DFT results

With r2SCAN, we obtain for Ta6AlC4 in Cmcm a volume of 12.8 Å³ per atom.

With r²SCAN+rVV10, we obtain for triclinic BrClNbS2 in P-1 a volume of 23.1 Å³ per atom.

Calculations on orthorhombic AlC3La3 in Pmma with r2SCAN yield a volume of 22.0 Å³ per atom.

With r²SCAN+rVV10, we obtain for monoclinic Ge3Mg2O8 in C2/m a volume of 10.2 Å³ per atom.

With PBEsol, we obtain for cubic Au2ErIn in Fm-3m a volume of 20.0 Å³ per atom. Experimentally, Au2ErIn (Fm-3m) has a volume of 20.21 Å³/atom (diffraction).

With r2SCAN, we obtain for TaFe2 in P63/mmc a volume of 13.5 Å³ per atom.

Calculations on orthorhombic MgO2Zn in Pmc2_1 with r2SCAN yield a volume of 11.8 Å³ per atom.

With r2SCAN, we obtain for Y3GaSe2 in Immm a volume of 24.7 Å³ per atom.

With r2SCAN, we obtain for NdPtGe in I41md a volume of 22.2 Å³ per atom.

Calculations on AuAsO4 in C2/c with HSEsol yield a volume of 15.4 Å³ per atom.

Calculations on tetragonal GeSc2Se in I4_1/amd with r²SCAN+rVV10 yield a volume of 20.6 Å³ per atom.

Calculations on SrAlSiN3 in Cc with r2SCAN yield a volume of 12.2 Å³ per atom.

Calculations on In2Ti2O7 in C2/m with HSE06 yield a volume of 13.6 Å³ per atom.

With r²SCAN+rVV10, we obtain for B2CS in I-42d a volume of 8.8 Å³ per atom.

With rev-vdW-DF2, we obtain for trigonal Bi2Ge2Te5 a volume of 31.2 Å³ per atom.

With r²SCAN+U, we obtain for triclinic CuO6Y3 in P-1 a volume of 12.9 Å³ per atom.

With r²SCAN+U, we obtain for 12R-F6FeLiRb2 a volume of 14.2 Å³ per atom. In the lab, it shows a volume of 14.37 Å³/atom (diffraction).

Calculations on GaAl3O6 in P-1 with HSE06 yield a volume of 9.6 Å³ per atom.

Calculations on orthorhombic O3SrZn2 in Immm with r2SCAN yield a volume of 12.3 Å³ per atom.

Calculations on tetragonal Ru3Si in P4/mmm with r2SCAN yield a volume of 13.0 Å³ per atom.

With r2SCAN, we obtain for CsRh4Sb12 in Im-3 a volume of 24.6 Å³ per atom.

With r2SCAN, we obtain for zinc-blende magnesium monosulfide a volume of 22.7 Å³ per atom. In experiments on MgS (Fm-3m), the volume is 17.61 Å³/atom (diffraction).

Calculations on Ba4Zr3O10 in I4/mmm with HSE06 yield a volume of 15.6 Å³ per atom.

With r²SCAN+rVV10, we obtain for alpha-tin(II) oxide in P4/nmm a volume of 17.2 Å³ per atom. Measurements on it find a volume of 17.46 Å³/atom (diffraction).

With r2SCAN, we obtain for double perovskite Ba2LiO6Re a volume of 13.4 Å³ per atom.

Calculations on monoclinic barium metasilicate (BaSiO3) in C2/c with r2SCAN yield a volume of 17.1 Å³ per atom.

Calculations on monoclinic AuCuSe3Te in P2_1/m with HSE06 yield a volume of 24.8 Å³ per atom.

Calculations on monoclinic In5La3O12 in Pm with r²SCANh yield a volume of 13.6 Å³ per atom.

Calculations on cubic Cu2OZr3 in P4_132 with r²SCAN+rVV10 yield a volume of 15.3 Å³ per atom.

Calculations on monoclinic C4Ti2V3 in C2/m with r2SCAN yield a volume of 10.3 Å³ per atom.

With r²SCAN+rVV10, we obtain for orthorhombic GeNi3S in Pnma a volume of 12.8 Å³ per atom.

With r²SCAN+rVV10, we obtain for triclinic AuGaS3Zn in P1 a volume of 20.5 Å³ per atom.